Calculated properties

CsBeBr3 [Cmc21], Se substituting for Br (next to 2 Be), 1 in 18 by DSH (remark: doubtful) → computed largest energy gap near the Fermi level 3.885 eV
orthorhombic CaHfO3 [Imma], neutral Ca vacancy (VCa), 30-atom simulation cell by hybrid DFT (HSE06) → computed largest energy gap near the Fermi level 4.206 eV, computed ε(lowest unoccupied) − ε(highest occupied) 0.000 eV, net μ_spin per cell 2 Bohr magnetons, max. atomic spin moment m_s 0.686 Bohr magnetons
Hg3ZnS4 [P-43m], neutral Zn interstitial, 32-atom cell by LMBJ → computed largest energy gap near the Fermi level 0.990 eV, computed ε(lowest unoccupied) − ε(highest occupied) 0.990 eV
Ga3AlP3As [Pm] by hybrid DFT (HSE06) → computed largest energy gap near the Fermi level 1.986 eV, computed ε(lowest unoccupied) − ε(highest occupied) 1.986 eV
CaIrO3-type MgO3Si, substitutional Co impurity at the Mg site (CoMg), 1/6 substitution by r2SCAN+rVV10 → computed largest energy gap near the Fermi level 1.961 eV, computed ε(lowest unoccupied) − ε(highest occupied) 1.961 eV [expt.: undoped MgO3Si (enstatite, Pbca): band gap 8.8 eV (300 K, normal-incidence specular reflectance)]
tetragonal Au2Ba4O8Sr [I4/mmm] by r2SCAN0 → computed largest energy gap near the Fermi level 3.743 eV, computed ε(lowest unoccupied) − ε(highest occupied) 3.743 eV
orthorhombic Pb2SSe [Pmmm] by r2SCAN-L → computed largest energy gap near the Fermi level 0.626 eV, computed ε(lowest unoccupied) − ε(highest occupied) 0.626 eV [expt.: PbS0.5Se0.5 (alloy, Fm-3m): band gap 0.33 eV (300 K)]
triclinic AlGaMgSe2Te2 [P1], substitutional S impurity at the Se site (SSe) (site 2 of 2), 25% S substitution by vdW-DF2 → computed largest energy gap near the Fermi level 1.672 eV, computed ε(lowest unoccupied) − ε(highest occupied) 1.672 eV